At the GGA-PBEsol level, CaSc2FeS6 (space group R-3) shows a magnetization M of 0.19 μB per atom. According to r²SCAN, CaBeAsH (space group P3m1) (on the lattice of CaBePH) has a θ_D^el of 575.0 K. At the vdW-DF2 level, InB2N3 (space group P63/m) (at 3 GPa) shows an electron effective mass of 0.33 m_e. According to SG4, C3H9ClSi (space group P21/m) (+2% biaxial strain in the (100) plane) (remark: doubtful) has a hole effective mass (harmonic mean over directions) of 2.399 m_e. At the r²SCAN level, HfSn2PtS8 (space group P3m1) (remark: doubtful: it includes the strain energy of another functional's geometry) shows an E_f of -0.82 eV/atom. At the HSE level, Pt2Al3 (space group P-3m1) shows a calculated bandgap of 0.00 eV. According to GGA-PBEsol, Sr3Mg4Y (space group P4/mmm) has a lattice constant a of 3.989 Å, a c-axis length of 16.46 Å, a crystal density of 2.847 g cm⁻³ and an average nearest-neighbour interatomic distance of 3.457 Å. At the MACE-MPA-0 (machine-learned potential) level, Fe5Ga2Ge (space group I4/mmm) shows an E_f of -0.10 eV/atom. According to GGA-PBEsol, PdCo6Sn4 (space group P3m1) has a near-Fermi-level density of states (DOS, window half-width ≈ 0.4 eV) of 1.099 states/eV per atom, a spin polarization P close to the Fermi level of -51.66 % and a highest spin magnetic moment among all atomic sites of 1.483 μ_B. According to GW (G₀W₀@r2SCAN), K4CuAgSbBi (space group Cm) has a calculated bandgap of 1.75 eV. At the GGA-PBEsol level, PdAuAl2 (space group P-3m1) (remark: without LO-TO splitting) shows a highest Γ-point phonon frequency of 257 cm-1. At the r2SCAN+rVV10 level, Fe2O (space group P-3m1) shows a near-Fermi-level density of states (DOS, window half-width ≈ 0.2 eV) of 0.669 states/eV per atom, an average electron speed at the Fermi level of 2.589 10⁵ m/s, a spin polarization P close to the Fermi level of -82.64 % and a highest spin magnetic moment among all atomic sites of 3.289 μ_B. According to v2-sregTM, Ti4SnSiC2 (space group P-6m2) (+1% uniaxial strain along [11-20]) has a near-Fermi-level density of states (DOS, window half-width ≈ 0.2 eV) of 0.408 states/eV per atom. At the r²SCAN level, Ti3Co2Si3 (space group Cmcm) (+2.4% uniaxial strain along [010], other dimensions held) shows an average nearest-neighbour interatomic distance of 2.369 Å, a shortest Co–neighbor distance in the first coordination shell of 2.217 Å and a distance from cobalt to the furthest atom in its first coordination sphere of 2.342 Å. According to r²SCAN, Pd3Mg7 (space group Im-3m) (on the lattice of Pd3In7) has an average nearest-neighbour interatomic distance of 2.782 Å and a mean first-shell distance at the Mg site of 2.873 Å. At the HSE level, zinc nitride (space group R-3c) shows a calculated bandgap of 0.98 eV. Measurements on Zn3N2 (Ia-3) find an optical gap of 1.25 eV (film, optical transmission). According to LAK, Zr3TiSe8 (space group P-43m) (remark: doubtful) has a hole effective mass (harmonic mean over directions) of 0.600 m_e. At the PET-OMAD-S (machine-learned potential) level, In4SbSe3 (space group I4/mmm) (-0.5% biaxial strain in the (001) plane) shows an elastic strain energy of 0.461 meV/atom and a mean in-plane normal stress in the tension-positive convention of -0.598 GPa. According to GGA-PBEsol, La2Ir4GaGe3 (space group P-4m2) has a mean atomic volume of 18.4 Å^3/atom. According to HSE, NiAs-type MgTe (space group P63/mmc) (+2% uniaxial strain along [11-20]) has an electron effective mass of 0.27 m_e. According to MACE-MPA-0+D3(BJ) (machine-learned potential), C18H10Cl2O2S2 (space group P-1) has an E_f of -0.23 eV/atom. According to GGA-PBEsol, Au6Al (space group R-3) (at 20 GPa) has a near-Fermi-level density of states (DOS, window half-width ≈ 0.2 eV) of 0.286 states/eV per atom. According to PET-OMat-S (machine-learned potential), Fe2NiZnN (space group P4/mmm) has a mean atomic volume of 10.9 Å^3/atom. According to GGA-PBEsol, Rb3NiH6 (space group Fm-3m) has a near-Fermi-level density of states (DOS, window half-width ≈ 0.2 eV) of 0.318 states/eV per atom, a Voigt–Reuss–Hill shear modulus of 10.91 GPa, a VRH Young's modulus of 27.83 GPa, a single-crystal elastic constant C11 of 35.50 GPa, a single-crystal elastic constant C12 of 13.31 GPa and a single-crystal elastic constant C44 of 10.78 GPa.